DFT results

crystal	space group	case	measured	method	remark	result
indium monoselenide	-	two-dimensional crystal	-	HSE06 hybrid DFT	-	computed smallest direct gap 2.538 eV
CrHfCN	P3m1	-	-	PW91	not the ground state	net moment 0.43 μB per atom
Fe2TeSeS2	Pm	(1,1) superlattice	-	DFT (PBEsol)	doubtful: the gap is so narrow that the bands may be inverted	mean electron mass 1.65 electron masses
Sc2BiYO6	P-6m2	(2,2) superlattice	-	MACE-MPA-0 (machine-learned potential)	-	energy of formation -3.07 eV per atom
Fe2Al	Fd-3m	-	-	LDA (VWN)	-	density of states within about 0.4 eV of the Fermi level 1.070 states/eV per atom; spin polarisation near the Fermi level 12.37 %; largest spin moment on one atom 1.376 μB
Hf2S2TeSe	P3m1	(1,1) superlattice	-	PBE+D3(BJ)	-	elastic constant C44 13.15 GPa; Poisson's ratio (Hill average) 0.214
Ta2Nb2CN2	Pmm2	2 + 2 superlattice	-	DFT (PBEsol)	-	density 11.77 g/cm³; mean distance to the nearest neighbour 2.155 Å; lattice constant a 4.376 Å; lattice constant b 4.376 Å; lattice constant c 8.661 Å; mean distance from Nb to its 4 nearest neighbours 2.182 Å
WNbSe2S2	P3m1	(4,4) superlattice	-	GFN1-xTB (tight binding)	-	volume 17.4 Å³ per atom
fcc platinum	-	-	volume = 15.08 Å³/atom (diffraction)	PET-OMAD-S (machine-learned potential)	-	volume 15.0 Å³ per atom
Zn3Mg3SSe5	Cm	(2,2) superlattice	-	DFT (PBE)	-	energy of formation -0.99 eV per atom
potassium hexabromoselenate	Fm-3m	-	-	SCAN	doubtful: it includes the strain energy of another functional's geometry	energy of formation -1.14 eV per atom
zinc-blende aluminum arsenide	F-43m	-	band gap = 2.16 eV (approximate)	PBE+D3(BJ)	-	computed band gap 1.44 eV
ordered Al0.5Ga0.5As	P3m1	(1,1) superlattice	-	GW (G₀W₀@PBE)	-	computed band gap 1.49 eV
Th2P2SeS	P21/m	2 + 2 superlattice	-	DFT (PBEsol)	-	volume 21.6 Å³ per atom
TmFe2Ge2	I4/mmm	-	-	DFT (PBE)	-	net moment 0.74 μB per atom
2H-tungsten diselenide	P6_3/mmc	-	WSe2 (single layer, P63/mmc): hole mass = 0.54 m_e (monolayer, film, ARPES)	rev-vdW-DF2	-	hole mass (harmonic mean over directions) 0.872 m_e